DFT results

formula; space group; system; method; remark; calculated band gap [eV]; experiment
CdHgSTe; P3m1; +2.4% uniaxial strain along [0001]; WC; -; 0.00; -
Zr3CN; R3c, rhombohedral; biaxial ε∥ = +3.6%, (0001) plane; DFT (LDA); -; 0.00; -
fluorite TiO2; -; pressurized to 7.5 GPa; DFT-HSE06; -; 2.57; TiO2 (anatase, I41/amd) at ambient pressure: band gap = 3.2 eV
Nb2CN; R-3m, rhombohedral; (10-10) biaxial strain, ε∥ = +2%, ε⊥ = 0; DFT-PBEsol; -; 0.00; -
Cr2PtSe2Te4; P3m1; -; optB88-vdW; -; 0.00; -
In2PSb; P-4m2, tetragonal; -; DFT-r2SCAN; doubtful: the gap is so narrow that the bands may be crossed or inverted; 0.10; -
FePtGe2; P2_1, monoclinic; (001) biaxial strain, ε∥ = +2.4%, ε⊥ = 0; DFT-PBE; -; 0.00; -
BaSrTi2O6; Pmm2, orthorhombic; uniaxial [001] strain of +2.4%; SCAN; -; 2.57; Ba0.5Sr0.5TiO3 (alloy, Pm-3m): optical gap = 3.2 eV (film, spin-coated at 8000 rpm on Si, annealed at 850 C, Tauc plot from reflectance)
MgZrRuGa; F-43m, cubic; -; DFT-r2SCAN; -; 0.00; -
NaLiCl2; P4/mmm, tetragonal; biaxial ε∥ = -3%, (001) plane; GW (G0W0@PBE); -; 8.38; -
Sc2BiAlO6; P-6m2, hexagonal; pressurized to 16 GPa; DFT-r2SCAN; -; 1.77; -
NaBiS2; R-3m, rhombohedral; pressurized to 4.5 GPa; PBE0; -; 2.79; NaBiS2 (alloy, Fm-3m): band gap = 1.4 eV (nanostructure, optical absorption)
GaAlNBi; Pmm2; -; revTPSS; -; 0.00; -
MgCdBr4; -; two-dimensional structure; PBE0; -; 5.49; -
InAlPAs; Pmm2, orthorhombic; [100]–[001] shear strain: +3%; PBE0; -; 2.43; -
Ba2Sn; Pnma, orthorhombic; -; DFT-HSE06; -; 0.36; -